{"compound": "Ir1 Mg2 O4", "space_group": "Cmmm, orthorhombic", "method": "r2SCAN meta-GGA", "formation energy [eV/atom]": -1.99}
{"compound": "Ce1 Cl6 Co1 In1", "space_group": "Pnn2, orthorhombic", "method": "r²SCAN+U", "formation energy [eV/atom]": -1.68}
{"compound": "Mo2 N3 W1", "space_group": "P-31m, trigonal", "method": "r2SCAN meta-GGA", "density [g/cm³]": 10.47, "energy above competing phases [meV/atom]": 116, "cohesive energy [eV/atom]": 6.02, "states at Fermi level [per eV per atom]": 0.12}
{"compound": "Co2 Rh1", "space_group": "Pnma, orthorhombic", "system": "(210) surface", "method": "DFT (PBEsol)", "work function [eV]": 5.07}
{"compound": "zinc metagermanate ilmenite", "method": "the RPA on the bulk modulus (on r²SCAN's orbitals)", "bulk modulus by the RPA [GPa]": 195}
{"compound": "orthorhombic cobalt monophosphide", "measured": "volume 11.66 Å³/atom (diffraction)", "method": "DFT (PBEsol)", "volume [Å³/atom]": 11.1}
{"compound": "Cu2 Li2 O3", "space_group": "C2, monoclinic", "method": "r²SCAN+U", "largest atomic moment [μB]": 0.66, "magnetisation [T]": 0.01, "size of the spin polarisation at Fermi level [%]": 2}
{"compound": "O2 Zr3", "space_group": "Amm2, orthorhombic", "system": "nonmagnetic calculation", "method": "r2SCAN meta-GGA", "volume [Å³/atom]": 15.1}
{"compound": "Ca6 Ir4 Mg3 Mn1 Na2 O24", "space_group": "P-1, triclinic", "method": "r2SCAN meta-GGA", "net magnetic moment [μB/atom]": 0.07}
{"compound": "Hf1 N5 Sr1 Y3", "space_group": "P2_1/m, monoclinic", "method": "r2SCAN meta-GGA", "formation energy [eV/atom]": -1.80}
{"compound": "Ag1 O5 V2", "space_group": "Pnma, orthorhombic", "method": "r²SCAN+U", "remark": "the magnetic order is undecided", "largest atomic moment [μB]": 0.63, "magnetisation [T]": 0.11, "lead of parallel spins over the best other order [meV per magnetic atom]": -1}
{"compound": "Au2 Tc1 Tl5", "space_group": "P321, trigonal", "method": "r2SCAN meta-GGA", "density [g/cm³]": 12.06, "energy above competing phases [meV/atom]": 77, "cohesive energy [eV/atom]": 2.91, "states at Fermi level [per eV per atom]": 0.50}
{"compound": "CaMgBe4P4", "space_group": "I-4m2", "method": "AFQMC on cohesion (against r²SCAN)", "correction by AFQMC to the cohesive energy [eV per atom]": -0.09}
{"compound": "At1 Fr3 O3 Te1", "space_group": "P3, trigonal", "method": "r²SCANh", "formation energy [eV/atom]": -1.51}
{"compound": "Ca1 O5 U1 Zn1", "space_group": "P-1, triclinic", "method": "r²SCAN+rVV10", "volume [Å³/atom]": 14.1}
{"compound": "NiCu", "space_group": "P-6m2", "method": "r2SCAN meta-GGA", "calculated band gap [eV]": 0.00}
{"compound": "As1 Ge1 Ni4", "space_group": "Pnma, orthorhombic", "method": "the RPA on formation and cohesion (on r²SCAN's orbitals)", "remark": "from grey As", "formation energy by the RPA [eV per atom]": -0.22}
{"compound": "Li1 Rb2 S6 Sc3", "space_group": "R3m, rhombohedral", "method": "r²SCAN+rVV10", "volume [Å³/atom]": 22.5}
{"compound": "Mn2 O5 Si1", "space_group": "C2/c, monoclinic", "method": "r2SCAN meta-GGA", "formation energy [eV/atom]": -2.38}
{"compound": "Fe1 Ru1 Y1", "space_group": "Imma, orthorhombic", "method": "r2SCAN meta-GGA", "volume [Å³/atom]": 17.3}
{"compound": "As4 Fe3 Zn3", "space_group": "C2/m, monoclinic", "method": "r²SCAN+rVV10", "density [g/cm³]": 6.98, "energy above competing phases [meV/atom]": 74, "cohesive energy [eV/atom]": 3.29, "states at Fermi level [per eV per atom]": 0.27}
{"compound": "Ba2 Lu1 O5", "space_group": "P2, monoclinic", "method": "r2SCAN meta-GGA", "density [g/cm³]": 6.40, "energy above competing phases [meV/atom]": 78, "cohesive energy [eV/atom]": 5.49}
{"compound": "Zr3Nb2Ge3", "space_group": "C2/m", "method": "r2SCAN meta-GGA", "net magnetic moment [μB/atom]": 0.00}
{"compound": "Ca1 Fe3 Ru1 Si4 Sr1", "space_group": "P4/nmm, tetragonal", "method": "DFT (PBEsol)", "bulk modulus [GPa]": 97}